Bi2Na2S3Te (Cm, #8); PET-MAD-S 1.6 (machine-learned potential); formation enthalpy: -0.82 eV per atom
VTiSi4(110) surface (F222, #22), 8.1 Å film; DFT-PBE; vacuum work function: 4.13 eV
karrooite (MgTi2O5) (Cmcm), (001) surface, 5.0 Å film; DFT-r2SCAN; mean distance to the closest neighbouring atom: 1.815 angstrom; slab thickness d between the centres of the outermost atoms: 4.059 angstrom; shortest nearest-neighbor distance: 1.683 angstrom
cuprostibite (Cu2Sb), Sn(Sb), 1 in 8; PET-OMat-S (machine-learned potential); energy of substitution: -0.03 eV
In2Ga2AlAs5 (R3m), neutral Al-on-In antisite (site 1 of 2), 40-atom cell; DFT-PBE; calculated HOMO-LUMO gap: 0.000 eV
Rh3Te2 (Cmcm), (100) surface, 3.7 Å film; DFT-PBEsol; specific surface energy: 0.71 J/m^2
AlScCS (Pmm2, #25), neutral Vac(Sc), 32-atom cell, from the pure elements; DFT-PBEsol (remark: doubtful: it includes the strain energy of another functional's geometry); formation energy E_f: 6.11 eV
Al7Cu3Co4 (P3m1, #156); DFT-PBE; cell parameter a: 2.749 angstrom; length of lattice vector c: 28.25 angstrom
pyrite-type OsSe2(001) surface, 11.9 Å film; DFT-PBEsol; specific surface energy: 1.38 J/m^2
Ga2SeS (R3m, #160), 2D slab, 1 layer; PBE0@PBE (remark: doubtful); E_vac − E_VBM: 6.80 eV
AuZnGe2 (Pmn21, #31); DFT-PBEsol; DOS within ~0.2 eV of EF: 0.405 states/eV per atom
Mo2WSi6, (001)-oriented film, about 10 Å thick ({100} on the underlying tetragonal axes), with Nb for the outermost Mo; DFT-PBEsol; mean distance to the closest neighbouring atom: 2.586 angstrom; separation of the outermost nuclei along the surface normal: 8.044 angstrom; dNN between a substituted site and the rest of the film: 2.618 angstrom
ZrWC2 (P-6m2); DFT-PBEsol; cell parameter a: 3.097 angstrom; length of lattice vector c: 5.391 angstrom; theoretical density: 11.09 g/cm³; mean distance to the closest neighbouring atom: 2.207 angstrom; shortest nearest-neighbor distance: 2.173 angstrom
Zn2Na2AsSb (P4mm, #99), neutral Na(i), 24-atom cell, from the pure elements; DFT-PBE (remark: doubtful: it includes the strain energy of another functional's geometry); formation energy E_f: 1.59 eV
NiCoFe2B4 (Pm, #6), Mn(Fe) (site 1 of 2), 1 in 8; DFT-PBE; cell parameter a: 3.978 angstrom; b-axis length: 2.982 angstrom; length of lattice vector c: 5.340 angstrom; mean dopant–neighbour distance over the 7 closest atoms: 2.139 angstrom; atomic volume change ΔΩ/Ω0: 0.394 %
HfSTe (C2/m, #12), 2D slab, 1 layer; DFT (LDA) (remark: doubtful); DOS within ~0.2 eV of EF: 0.166 states/eV per atom
GeCrTe3, Ga(Cr) in a sheet, 1 in 6; DFT-PBEsol; cell parameter a: 6.816 angstrom; separation of the outermost nuclei along the surface normal: 3.489 angstrom; mean dopant–neighbour distance over the 6 closest atoms: 2.828 angstrom; ΔA_atom/A_atom: 0.497 %
InGa2Al3Sb6 (C2); PET-OMat-S+D3(BJ) (machine-learned potential); mean atomic volume: 29.9 Å³/atom
TiS2 (P-3m1, #164), 2D slab, 5 layers; optB88-vdW; cleavage energy Ecl: 0.48 J/m^2
inverse spinel SnCd2O4 (Imma, #74); DFT-PBEsol; formation enthalpy: -1.39 eV per atom
MoSSe (P63mc, #186), 2D slab, 1 layer; DFT (LDA) (remark: doubtful); CBM depth below vacuum: 3.60 eV
SnO2 (P3221, #154); DFT-PBEsol; mean atomic volume: 16.4 Å³/atom; vs observed: SnO2 (P42/mnm): volume 11.91 Å³/atom (diffraction)
Ta2LiS4, 2D slab; DFT-PBEsol (remark: doubtful); vacuum work function: 5.84 eV
skutterudite CoP3; DFT-PBE (remark: doubtful); DOS within ~0.4 eV of EF: 0.054 states/eV per atom